* SnZrY (I4/mmm): r2SCAN meta-GGA formation energy -0.68 eV per atom
* AlGaCu2Te4 (I-4): HSEsol formation energy -0.45 eV per atom
* Cr4Mn5O12 (P-1): r²SCAN+U formation energy -2.23 eV per atom
* B20 RuGe (P213): r²SCAN+rVV10 formation energy -0.28 eV per atom
* Sc6C3Se2 (C2/m): DFT-LDA formation energy -1.09 eV per atom
* SrY4Mg5 (P4/mmm): r2SCAN meta-GGA formation energy -0.09 eV per atom
* α-trisilicon tetranitride: r²SCAN+rVV10 formation energy -1.34 eV per atom [measured: formation enthalpy = -828.7 kJ/mol (powder, 298.15 K, fluorine combustion calorimetry)]
* Mn2GaPaO6 (R3): r2SCAN meta-GGA formation energy -2.55 eV per atom